Computed values

Crystal; Symmetry; Case; Functional; Remark; Result; experiment
orthorhombic ordered Cd0.25Zn0.75Se0.5Te0.5; Cmm2; -; PET-OMAD-S (machine-learned potential); -; volume 26.6 Å³ per atom; -
rhombohedral La2GeBr2; R-3m; 2D form, number of layers: 1; BLYP+D3; -; ionization potential 4.41 eV; -
CdZnSSe; Pmc21; -; Stillinger-Weber (force field); -; volume 23.7 Å³ per atom; -
tetragonal In2GaP3 (indium gallium phosphide); I-4m2; (100) slab, thickness t = 4.0 Å; PBEsol+D3(BJ); doubtful: it includes the strain energy of another functional's geometry; surface energy 0.86 J/m²; -
hexagonal Mo3InTe3 (molybdenum indium telluride); P63/m; -; DFT-r2SCAN; -; volume 26.2 Å³ per atom; -
orthorhombic TaNb2N3 (tantalum niobium nitride); Amm2; -; DFT-r2SCAN; -; density of states within about 0.4 eV of the Fermi level 0.078 states/eV per atom; -
orthorhombic FeNiB (iron nickel boride); Ima2; (010) slab, thickness t = 7.5 Å; vdW-DF-cx; -; work function 3.71 eV; -
ZnTiMoO6; Cm; (010) surface, 5.5 Å film; DFT (LDA); -; surface energy 0.82 J/m²; -
orthorhombic ordered Hf0.8Zr0.2N; Immm; (010) slab, thickness t = 4.5 Å; DFT-PBE; -; work function 2.81 eV; -
Hf2InC MAX phase; P63/mmc; Hg substituting for In, 1 in 8; r²SCAN+rVV10; -; density of states within about 0.4 eV of the Fermi level 0.272 states/eV per atom; -
rhombohedral cobalt metastannate; R32; -; SevenNet-l3i5 (machine-learned potential); -; "shear modulus (Hill average) 44.45 GPa; Young's modulus (Hill average) 121.0 GPa; elastic constant C11 219.4 GPa; elastic constant C12 129.6 GPa; elastic constant C13 105.7 GPa; elastic constant C33 198.1 GPa"; -
hexagonal niobium(IV) oxide; P63/mmc; 2D form, 4L; PBE+D3(BJ); -; work function 7.08 eV; -
ThCr2Si2-type BaPd2As2; I4/mmm; (100) surface, 8.9 Å film; DFT-PBE; -; density of states within about 0.2 eV of the Fermi level 0.413 states/eV per atom; -
MoRuNi; C2/m; (001) surface, 18.0 Å film; DFT-PBEsol; -; work function 4.90 eV; -
NaAlGe; P4/nmm; (100) surface, 6.2 Å film; DFT-r2SCAN; -; surface energy 0.71 J/m²; -
Si2CGe; R3m; (11-20) surface, 6.9 Å film; DFT-PBE; -; work function 4.45 eV; -
body-centered cubic wolfram; -; -; WC; -; "density of states within about 0.2 eV of the Fermi level 0.452 states/eV per atom; mean Fermi velocity 8.252 10⁵ m/s"; -
Ga6P2As3Sb; P3m1; Si substituting for Ga (site 1 of 6), 1 in 18; DFT-PBEsol; -; "lattice constant a 3.996 Å; lattice constant c 19.71 Å; mean distance from the doped site to its 4 nearest neighbours 2.394 Å; change in volume per atom -0.087 %"; -
rhombohedral Hf4C3N; R-3m; (11-20) slab, thickness t = 6.6 Å; DFT-PBEsol; -; density of states within about 0.2 eV of the Fermi level 0.329 states/eV per atom; -
CsVBr3; P63/mmc; -; DFT-PBE; not the ground state; net magnetic moment 0.60 μB per atom; -
manganese metagermanate ilmenite; -; -; DFT-PBEsol; -; "lattice constant a 5.021 Å; lattice constant c 14.38 Å"; a = 5.015, c = 14.324 Å (X-ray diffraction)
MgCu2-type BaPd2; -; -; DFT-PBEsol; -; density of states within about 0.4 eV of the Fermi level 0.302 states/eV per atom; -
NbSi2C3; P3m1; P substituting for C (next to 1 Nb and 3 Si), 1 in 12; PW91; doubtful: it includes the strain energy of another functional's geometry; substitution energy -0.06 eV; -
zincblende boron monophosphide; -; (110) slab, thickness t = 9.5 Å; DFT-HSE06; -; computed band gap 1.26 eV; bulk BP (zincblende, F-43m): band gap = 2.1 eV (300 K)